Computed values

compound  symmetry  system  theory  remark  result  measured
NaBiAsBr  R3m, rhombohedral  neutral missing bismuth atom, 28-atom supercell  r²SCAN+D3(BJ)  doubtful: the moment doesn't fit the electron count, so bands are partly filled on this k-mesh  total spin moment ms of the cell 2.899 Bohr magnetons; largest on-site spin moment 0.352 Bohr magnetons  -
In2AlAs3(100) surface  I-4m2, tetragonal  6.3 Å thick  HSEsol  -  conduction band minimum below the vacuum level 4.56 eV  -
ordered CdSe0.5Te0.125S0.375  R3m, rhombohedral  -  PET-OMAD-S (machine-learned potential)  -  volume per atom 27.5 A^3/atom  -
NiFe(11-20) surface  R-3m, rhombohedral  6.2 Å thick  PBEsol  -  average DOS within approximately ±0.2 eV of the Fermi level 1.087 states/eV per atom; spin polarization near EF -59.05 %; largest on-site spin moment 2.937 Bohr magnetons  -
Ga5AlPAs5  P3m1, trigonal  substitutional tellurium impurity at the arsenic site (site 4 of 5), with 20% tellurium  PBE  doubtful  total spin moment ms of the cell 0.183 Bohr magnetons; largest on-site spin moment 0.032 Bohr magnetons  -
gamma-triphosphorus pentanitride(100) surface  Imm2, orthorhombic  5.2 Å thick  PBEsol  -  surface formation energy 2.82 J/m²  -
Sc3Zn2InO8  Cm, monoclinic  neutral missing oxygen atom (site 5 of 8), 28-atom supercell, referenced to the pure elements  SevenNet-0+D3(BJ) (machine-learned potential)  -  E_f 4.61 eV  -
TiSiC2  P3m1, trigonal  substitutional arsenic impurity at the carbon site (site 4 of 6), 1 in every 18 substituted  HSEsol  -  calculated widest band gap in the vicinity of the Fermi level 1.021 eV; calculated HOMO-LUMO energy gap ΔEHL 0.000 eV  -
romarchite (tin monoxide)  -  2D sheet, 4-layer  r²SCAN+D3(BJ)  -  conduction band minimum below the vacuum level 3.94 eV  SnO (P4/nmm): electron affinity = 3.8 eV (printed film about 4 nm thick, UPS)
ordered In0.5Ga0.5S  P63mc, hexagonal  2D sheet, 2-layer  PBE+D3(BJ)  -  average distance from each atom to its closest neighbor 2.443 angstrom; thickness between the outermost atoms 12.90 angstrom; mean layer spacing 7.952 angstrom  -
hexagonal cadmium selenide  -  -  bond-order (force field)  -  volume per atom 27.6 A^3/atom  volume = 28.05 Å³/atom (diffraction)
ordered W0.5Mo0.5Se1.5Te0.5  P3m1, trigonal  substitutional sulfur impurity at the selenium site (site 1 of 3), 1 in every 12 substituted  PBE+D3(BJ)  -  unit-cell parameter a 3.322 angstrom; cell length c 12.99 angstrom; average distance from the impurity site to the 3 nearest atoms 2.421 angstrom; lattice volume change on a per-atom basis -0.689 %  -
Na2FeZnAs2  P-4m2, tetragonal  neutral missing iron atom, 24-atom supercell, referenced to the pure elements  PBEsol  not the ground state  E_f -0.24 eV  -
rock salt potassium chloride(110) surface  -  11.3 Å thick  HSE06  -  ionization potential (IP) 6.74 eV  KCl (Fm-3m): ionisation energy = 8.72 eV (photoelectric threshold)
YAuGe  P63mc  (11-20) surface, 8.9 Å film  r²SCAN  -  conduction band minimum below the vacuum level 3.79 eV  -
ordered BaHf0.25Zr0.75S3  P-1, triclinic  -  rev-vdW-DF2  doubtful: it includes the strain energy of another functional's geometry  formation energy referenced to the Pnma phases of BaZrS3 and BaHfS3 -0.089 meV/atom  -